Within DFT-HSE06, ZrTiO4 in P21/m (4 + 4 superlattice) is found to have a computed band gap of 4.19 eV. Experimentally, ZrTiO4 (alloy, Pbcn) has a band gap of 3.65 eV (diffuse reflectance at room temperature).

Within DFT-HSE06, Hf2AgN in No. 194 is found to have a computed band gap of 0.00 eV.

CdHgC2N4 in No. 166 (2 + 2 superlattice) was studied in DD-PBE0+SOC, where its computed band gap equals 2.65 eV.

Within HISS, Fe2Co4ZnSi in No. 123 (1 + 1 superlattice) is found to have a computed band gap of 0.00 eV.

Within revTPSS, Mn2FeCo in No. 38 (1 + 1 superlattice) is found to have a computed band gap of 0.00 eV.

Within DFT (LDA), NbSe2H in R3m is found to have a computed band gap of 1.06 eV.

Within DFT-HSE06, BeCd2SSe2 in No. 44 is found to have a computed band gap of 2.05 eV.

Within DFT-PBEsol, ZnGaPO in No. 26 is found to have a computed band gap of 0.00 eV.